At the GAM level, Nb2AuC (R-3m) (remark: without LO-TO splitting) shows a top zone-centre optical mode of 625 cm-1.
According to MACE-MPA-0+D3(BJ) (machine-learned potential), ordered GaTe0.75Se0.25 (P3m1) has a Hill-averaged shear modulus G_H of 19.32 GPa, an E_Hill of 48.20 GPa, a second-order elastic constant C11 of 73.72 GPa, a second-order elastic constant C12 of 24.22 GPa, a second-order elastic constant C13 of 14.28 GPa and a second-order elastic constant C33 of 44.80 GPa.
At the HSE06+D3(BJ) level, SiGe3S6Se2 (P1) shows a heat of formation of -0.49 eV per atom.
At the PBEsol level, Al2Sn2Se3S (Fmm2) (uniaxially strained by -1.5% along [010]) shows a computed bandgap energy of 0.00 eV.
At the HISS level, Sc4AsP2Te (Cmmm) shows a computed bandgap energy of 0.00 eV.
At the r2SCAN+SOC level, MgTiAg4 (Cmmm) shows a density of states within about 0.4 eV of the Fermi energy of 0.451 states/eV per atom.
At the r2SCAN level, InCu4Sn (F-43m) shows a computed bandgap energy of 0.00 eV.
According to PBEsol, TaZnAl2 (I4/mmm) has an electrical resistivity at 300 K of 17.1 μΩ·cm.
At the r2SCAN+D3(BJ) level, TiMo3S4Te4 (P3m1) (uniaxially strained by +1% along [11-20]) shows a lowest ω_opt(Γ) (< 0 if imaginary) of 15.92 cm-1.
At the r2SCAN+D3(BJ) level, Sn2TiS3Se3 (P3m1) shows a lowest ω_opt(Γ) (< 0 if imaginary) of 19.95 cm-1.
At the r2SCAN+rVV10 level, ZnHfO3 (R3c) shows a cell volume per atom of 11.4 Å³/atom.
At the GLLB-SC level, HfO2 (P42/nmc) (+2% uniaxial strain along [110]) shows a computed smallest direct gap of 7.709 eV. Experimentally, unstrained HfO2 (monoclinic, P21/c) has a smallest direct gap of 5.61 eV (powder, 300 K, diffuse reflectance).
According to PBEsol, Ag5Zn (P-6m2) has a density of states within about 0.2 eV of the Fermi energy of 0.291 states/eV per atom, a polarization-averaged intraband plasma energy of 8.501 eV, an in-plane Drude plasma frequency of 8.459 eV, an intraband plasma frequency ω_p (E ∥ c) of 8.584 eV, a (ρλ)_avg over directions of 9.069 10⁻¹⁶ Ω m² and an in-plane ρλ product of 8.863 10⁻¹⁶ Ω m².
At the SevenNet-0 (machine-learned potential) level, KLi2AsS4 (I-42m) shows a lowest ω_opt(Γ) (< 0 if imaginary) of 72.20 cm-1.
At the PBEsol level, InGa4Al3Sb8 (R3m) shows a lowest ω_opt(Γ) (< 0 if imaginary) of 22.27 cm-1, an average lattice thermal conductivity at 300 K of 12.67 W/(m·K), a lattice thermal conductivity perpendicular to the c axis at 300 K of 14.36 W/(m·K), a c-axis component of the lattice thermal conductivity tensor at 300 K of 9.291 W/(m·K) and an isotropic average of the lattice thermal conductivity tensor at 300 K in the absence of isotopic disorder of 12.84 W/(m·K).
According to PBEsol+DMFT, body-centered cubic Nb (uniaxially strained by -0.75% along [001]) has a computed bandgap energy of 0.00 eV. In experiments on unstrained Nb (Im-3m), the band gap is 0 eV (a metal, no gap).